DFT results

1. Ti3NbN [R-3m], W substituting for Nb, 1 in 7: r²SCAN+SOC DOS within ~0.4 eV of E_F 0.592 states/eV per atom
2. NaZnCdInS4 [Cm]: DFT (PBEsol) calculated density 3.874 g cm⁻³, avg. NN distance r_NN 2.413 Å, cell length a 14.63 Å, lattice parameter b 4.032 Å, length of lattice vector c 7.064 Å, conventional unit cell angle β 114.1 °
3. ordered Mg0.375Cd0.125Zn0.5O [C2], In_Zn (site 1 of 3), on 1 of 8 sublattice sites: hybrid DFT (HSE06) calculated largest energy gap near the Fermi level 2.761 eV, calculated ε(lowest unoccupied) − ε(highest occupied) 0.000 eV
4. Li2InSbSe4 [I-4m2], (100) surface, 5.6 Å film: hybrid DFT (HSE06) calculated electronic band gap 1.1 eV
5. As3K3MgO12Zn2 [C2]: hybrid DFT (HSE06) mixing energy relative to KMgAsO4 and KZnAsO4 in the I-4 structure 0.016 meV atom⁻¹
6. WIr3 [Pmmn]: DFT (PBEsol) mean atomic volume 14 A^3/atom [lab value: WIr3 (P63/mmc): volume 14.35 Å³/atom (diffraction)]
7. GaIn3N6Sc2 (100) [C2/m], 4.8 Å slab: DFT (r2SCAN) avg. NN distance r_NN 2.128 Å, vertical distance between the film's topmost and bottommost nuclei 3.483 Å, minimum distance between any two atoms 2.047 Å
8. moncheite (PtTe2), Ge_Te, on 1 of 18 sublattice sites: optB88-vdW DOS within ~0.4 eV of E_F 0.363 states/eV per atom
9. BiAlO3 [Pcca]: SevenNet-0 (machine-learned potential) mean atomic volume 14 A^3/atom
10. CaInBr3, (010) film, about 14 Å thick, with Li for the outermost In: DFT (PBEsol) E_vac − E_VBM 6.0 eV
11. CoV3 [Pm-3n]: DFT (LDA) DOS within ~0.4 eV of E_F 1.061 states/eV per atom
12. AgCrTe2 [R-3m]: DFT (PBEsol) c12 25.70 GPa, c13 42.02 GPa, c33 179.2 GPa, c44 2.74 GPa, maximum site-projected spin moment 3.015 μB, Poisson's ratio from the Hill-averaged bulk and shear moduli 0.398